First-principles data

Crystal; Symmetry; Case; Method; Remark; Result; experiment
Ca3CdF8; Cmmm; -; PBE; -; atomic volume 13.9 Å3/atom; -
willemite-II silicon nitride; No. 220; -; non-SCC DFTB (tight binding); -; energy relative to the P31c phase 15.77 meV atom⁻¹; -
NiCu7; Fm-3m; +1% biaxial strain in the (001) plane; PBEsol; -; atomic volume 11.3 Å3/atom; -
GeSi7; C2/m; +0.75% biaxial strain in the (010) plane; r2SCAN; -; "unit-cell edge length a 25.51 Å; length of lattice vector b 3.853 Å; c 6.745 Å; crystal density 2.708 g cm⁻³; mean nearest-neighbour (NN) spacing 2.367 Å; minimum distance from Ge to its nearest neighbors 2.391 Å"; -
cubic Al4ZnCdO8; No. 216; -; PBE; -; electron effective mass 0.33 m_0; -
SnNCl; P3m1; -; LDA (VWN); -; computed Eg 0.67 eV; -
NaO; Immm; -; PBE; without LO-TO splitting; highest-frequency Γ mode without LO–TO splitting 825 1/cm; NaO (P-62m): highest zone-centre phonon = 793 cm⁻¹ (powder, Raman spectroscopy)
rhombohedral Sn2Cu3Ni3; No. 160; -; PBEsol; -; heat of formation -0.08 eV/atom; -